Computed values

HSE06 run on B2 AuMg finished: DOS within ~0.4 eV of EF = 0.231 states/eV per atom, frequency of the highest optical mode at Γ in the computed cell = 251.6 cm^-1
r2SCAN run on RbPN2 (I4/mcm) finished: ρ_calc = 2.880 g/cm^3, average nearest-neighbor distance ⟨dNN⟩ = 1.916 Å, a-axis length = 6.688 Å, c-axis length = 7.448 Å, mean nearest-neighbour distance of N = 1.511 Å, mean nearest-neighbour distance of P = 1.511 Å
PBEsol run on Ca2O2Cl3 (C2/m), ε = -3% along [100], all other strain components zero finished: DOS within ~0.2 eV of EF = 0.613 states/eV per atom, energy relative to the unstrained structure = 2.203 meV/atom, σ_uniaxial (tensile > 0) = -1.104 GPa
PBEsol run on GeO2 (Ima2), +1% uniaxial deformation along [100] finished: static dielectric constant = 4.5 [expt.: unstrained GeO2 (P42/mnm): static permittivity = 14.5 (single crystal, in the basal plane, infrared reflectance)]
PBEsol run on ordered Hf0.125Ti0.125Zr0.75 (Cmmm), in the unit cell of HfTiNb6 finished: theoretical energy band gap = 0.00 eV
PBEsol run on zincblende SnC finished: volume per atom = 15.9 Å³ per atom
PET-OMat-S (machine-learned potential) run on Zr2AuCu (Pmm2) finished: bulk modulus B = 120 GPa
BEEF-vdW run on Ta5Mo (P2/m) finished: volume per atom = 17.9 Å³ per atom